SrB4O7 (Pmn21): calculated and measured properties

Volume: calculated: PBE0 8.36 Å³/atom; rev-vdW-DF2 8.44 Å³/atom; GGA-PBEsol 8.35 Å³/atom; optB88-vdW 8.49 Å³/atom; PET-OMat (a learned potential that was trained on PBE), at its own relaxed structure and not DFT's 8.62 Å³/atom; DFT-LDA 8.09 Å³/atom; r²SCAN 8.38 Å³/atom; r2SCAN+D3 8.31 Å³/atom; HSE06+D3 8.2 Å³/atom; r2SCANh 8.32 Å³/atom; B3LYP 8.57 Å³/atom; GGA-PBE 8.62 Å³/atom; HSE 8.37 Å³/atom; rVV10 8.61 Å³/atom | measured: 8.37 Å³/atom (diffraction)
Band gap: calculated: HSE 9.22 eV; GGA-PBE 7.15 eV; LAK 8.04 eV; an optimally tuned hybrid with spin-orbit coupling 11.01 eV; GGA-PBEsol 7.21 eV; BEEF-vdW 7.37 eV; optB86b-vdW 7.32 eV; rev-vdW-DF2 7.27 eV; revPBE 7.14 eV; MS2 7.82 eV; rVV10 7.08 eV; r²SCAN 8.01 eV; PBE0 9.96 eV; DFT-LDA 7.28 eV | measured: 10.33 eV (optical gap, orthorhombic Pmn21, optical absorption edge)
Density: calculated: r²SCAN 4.01 g/cm³; HSE 4.02 g/cm³; r2SCAN0 4.08 g/cm³; r2SCAN+rVV10 4.05 g/cm³ | measured: 4.01 g/cm³ (orthorhombic, single crystal); 4 g/cm³